Computed values

trigonal Ba2 H6 Mg1 (P3̄m1, trigonal) was studied in r²SCAN shifted to the HSE06 gap, where its refractive index n (λ → ∞) equals 2.05, its clamped-ion dielectric permittivity ε(∞) equals 4.21, its n at 589 nm equals 2.13, its long-wavelength birefringence equals 0.023, its Δn at 589 nm equals 0.037 and its constringence equals 17. Within r²SCAN+rVV10 shifted to the HSE06 gap, chalcopyrite AgGaTe₂ is found to have a refractive index n (λ → ∞) of 3.04, a clamped-ion dielectric permittivity ε(∞) of 9.23, a n at 589 nm of 3.72, a long-wavelength birefringence of 0.004, a Δn at 589 nm of 0.003 and a direct absorption edge (α = 1 μm⁻¹) of 1.40 eV. In the lab, it shows a refractive index of 3 (infrared refractive index), an electronic permittivity of 11.86 (in the basal plane, 300 K) and a size of the birefringence of 0.017 (at 15000 nm). monoclinic Ac1 H2 N1 O5 (P2₁, monoclinic) was studied in r²SCAN+rVV10 shifted to the HSE06 gap, where its refractive index n (λ → ∞) equals 1.74, its clamped-ion dielectric permittivity ε(∞) equals 3.02, its n at 589 nm equals 1.76, its long-wavelength birefringence equals 0.140, its Δn at 589 nm equals 0.150 and its constringence equals 47. monoclinic Pu2 S6 Ti1 Tl2 (C2/m, monoclinic) was studied in r²SCAN+rVV10 shifted to the HSE06 gap, where its refractive index n (λ → ∞) equals 2.93, its clamped-ion dielectric permittivity ε(∞) equals 8.57, its n at 589 nm equals 3.08, its long-wavelength birefringence equals 0.390, its Δn at 589 nm equals 0.697 and its direct absorption edge (α = 1 μm⁻¹) equals 1.49 eV.